At the PBE level, CuGeSb2Se5 (P3m1, no. 156) shows a density of electronic states g(E) within roughly 0.2 eV on either side of the Fermi level of 0.448 states/eV per atom.
According to LDA, ReNbTe4 (P3m1, no. 156) has a density of electronic states g(E) within roughly 0.2 eV on either side of the Fermi level of 0.841 states/eV per atom, a spin polarization near the Fermi level of 21.46 % and a largest local magnetic moment (spin contribution) of 0.566 Bohr magnetons.
In the lab, Ni (Fm-3m) shows a shear modulus of 76 GPa (typical value), a Young's modulus of 210 GPa (fcc) and a C11 of 250 GPa (single crystal, 298 K, demagnetised). According to PBEsol, nickel has a density of electronic states g(E) within roughly 0.2 eV on either side of the Fermi level of 1.675 states/eV per atom, an average v_F of 2.790 10⁵ m/s, a spin polarization near the Fermi level of -79.83 %, a G_Hill of 105.7 GPa, a VRH-averaged elastic modulus E of 274.4 GPa and a C11 of 312.5 GPa.
According to revTPSS, L10 AuAg ((100) in-plane biaxial strain of -0.5%) has a density of electronic states g(E) within roughly 0.2 eV on either side of the Fermi level of 0.247 states/eV per atom and an average v_F of 11.42 10⁵ m/s.
Experimentally, unstrained SrRuO3 (Pnma) has an ordered moment of 1.4 μB (for Ru, neutron powder diffraction). At the vdW-DF-C09 level, SRO (I4/mcm, no. 140) ((001) in-plane biaxial strain of +1%) shows a density of electronic states g(E) within roughly 0.2 eV on either side of the Fermi level of 0.636 states/eV per atom, a spin polarization near the Fermi level of -16.69 % and a largest local magnetic moment (spin contribution) of 0.959 Bohr magnetons.
According to r2SCAN+rVV10, CuSn (P6/mmm, no. 191) has a density of electronic states g(E) within roughly 0.2 eV on either side of the Fermi level of 0.384 states/eV per atom.
According to LDA, TaMoSe4 (P2/m) has a density of electronic states g(E) within roughly 0.2 eV on either side of the Fermi level of 0.534 states/eV per atom.
According to PBEsol, FeNi2O3 (P-3m1, no. 164) (remark: not the ground state; doubtful) has a density of electronic states g(E) within roughly 0.2 eV on either side of the Fermi level of 0.998 states/eV per atom and a spin polarization near the Fermi level of -36.63 %.
According to PBE+D3(BJ), Na4AgTl3 (P-4m2) (remark: doubtful) has a density of electronic states g(E) within roughly 0.2 eV on either side of the Fermi level of 0.403 states/eV per atom.
According to LDA, WMn (Pm-3m) (remark: not the ground state) has a density of electronic states g(E) within roughly 0.2 eV on either side of the Fermi level of 1.541 states/eV per atom, an average v_F of 2.931 10⁵ m/s, a spin polarization near the Fermi level of 19.04 % and a largest local magnetic moment (spin contribution) of 0.139 Bohr magnetons.
At the SCAN level, Ca2Hg3Ge (R-3m, no. 166) shows a density of electronic states g(E) within roughly 0.2 eV on either side of the Fermi level of 0.413 states/eV per atom.
At the LDA level, TaVC2 (R-3m, no. 166) shows a density of electronic states g(E) within roughly 0.2 eV on either side of the Fermi level of 0.421 states/eV per atom and an average v_F of 4.805 10⁵ m/s.
At the PBE level, Hf2N (P42/mnm) (+1% uniaxial strain along [001]) shows a density of electronic states g(E) within roughly 0.2 eV on either side of the Fermi level of 0.434 states/eV per atom, an energy relative to the unstrained structure of 1.636 meV per atom and a uniaxial stress σ (positive in tension) of 3.452 GPa.
At the r2SCAN level, Cr4ZrVC4 (C2/m, no. 12) shows a density of electronic states g(E) within roughly 0.2 eV on either side of the Fermi level of 0.673 states/eV per atom, a spin polarization near the Fermi level of 47.60 % and a largest local magnetic moment (spin contribution) of 1.478 Bohr magnetons.
According to GFN1-xTB (tight binding), titanium(IV) sulfide (P-3m1, no. 164) (remark: doubtful: it relaxed to a cell whose proportions differ from the given one's by over 8%) has a density of electronic states g(E) within roughly 0.2 eV on either side of the Fermi level of 0.356 states/eV per atom and an average v_F of 1.004 10⁵ m/s.
According to LDA, In2Co3Ni3C2 (P-4m2) has a density of electronic states g(E) within roughly 0.2 eV on either side of the Fermi level of 0.788 states/eV per atom, a spin polarization near the Fermi level of -2.28 % and a largest local magnetic moment (spin contribution) of 0.235 Bohr magnetons.
According to vdW-DF2, ordered Ba0.5Sr0.5CrO3 (Fm-3m, no. 225) (+3% biaxial strain in (001), no Poisson relaxation) has a density of electronic states g(E) within roughly 0.2 eV on either side of the Fermi level of 0.784 states/eV per atom and a largest local magnetic moment (spin contribution) of 1.757 Bohr magnetons.
According to r2SCAN, AgInPb2 (P-6m2, no. 187) has a density of electronic states g(E) within roughly 0.2 eV on either side of the Fermi level of 0.416 states/eV per atom.
At the LDA level, ZrTiSiGe (Pm) (at 9 GPa) shows a density of electronic states g(E) within roughly 0.2 eV on either side of the Fermi level of 0.256 states/eV per atom.
At the PBE+SOC level, 1T-platinum ditelluride ((10-10) in-plane biaxial strain of -0.5%) shows a density of electronic states g(E) within roughly 0.2 eV on either side of the Fermi level of 0.431 states/eV per atom and an average v_F of 5.063 10⁵ m/s.
At the revPBE level, KGeAsBr2 (P-6m2, no. 187) (at a pressure of 1.5 GPa) shows a density of electronic states g(E) within roughly 0.2 eV on either side of the Fermi level of 1.231 states/eV per atom.
According to PBE, ordered Si0.5Sn0.5 (Fm-3m, no. 225) has a density of electronic states g(E) within roughly 0.2 eV on either side of the Fermi level of 0.548 states/eV per atom, an average v_F of 12.76 10⁵ m/s and a ΔE relative to Cm of 232.1 meV per atom.
According to PBEsol, rutile niobium dioxide (at a pressure of 6 GPa) has a density of electronic states g(E) within roughly 0.2 eV on either side of the Fermi level of 0.480 states/eV per atom.
According to WC, AgCuPdSb (F-43m, no. 216) has a density of electronic states g(E) within roughly 0.2 eV on either side of the Fermi level of 0.286 states/eV per atom and an average v_F of 8.311 10⁵ m/s.
According to PBE+D3(BJ), InLiO (P4/mmm, no. 123) ((110) in-plane biaxial strain of +1.6%) has a density of electronic states g(E) within roughly 0.2 eV on either side of the Fermi level of 0.142 states/eV per atom.
According to LDA, Zr2MoN3 (P-3m1, no. 164) has a density of electronic states g(E) within roughly 0.2 eV on either side of the Fermi level of 0.520 states/eV per atom.
According to r2SCAN, titanium disilicide (Cmcm, no. 63) (in the unit cell of HfSi2) has a density of electronic states g(E) within roughly 0.2 eV on either side of the Fermi level of 0.283 states/eV per atom.
At the PBE level, W4Pt3 (Fmm2) (on the lattice of W4Ag3) shows a density of electronic states g(E) within roughly 0.2 eV on either side of the Fermi level of 0.779 states/eV per atom.
According to LDA, BaCoOSe (Cmcm, no. 63) has a density of electronic states g(E) within roughly 0.2 eV on either side of the Fermi level of 0.720 states/eV per atom, a spin polarization near the Fermi level of -52.81 % and a largest local magnetic moment (spin contribution) of 2.195 Bohr magnetons.
At the r2SCAN level, Mn3Co3Sn2 (P4mm, no. 99) (remark: not the ground state) shows a density of electronic states g(E) within roughly 0.2 eV on either side of the Fermi level of 0.731 states/eV per atom, a spin polarization near the Fermi level of -46.26 % and a largest local magnetic moment (spin contribution) of 3.194 Bohr magnetons.
According to TPSS, KHgCl3 (Pm-3m) (at 2 GPa) has a density of electronic states g(E) within roughly 0.2 eV on either side of the Fermi level of 0.063 states/eV per atom.
At the PBEsol level, Ba2Ni2OS2F2 (I4/mmm, no. 139) shows a density of electronic states g(E) within roughly 0.2 eV on either side of the Fermi level of 0.555 states/eV per atom, a spin polarization near the Fermi level of 20.96 % and a largest local magnetic moment (spin contribution) of 0.162 Bohr magnetons.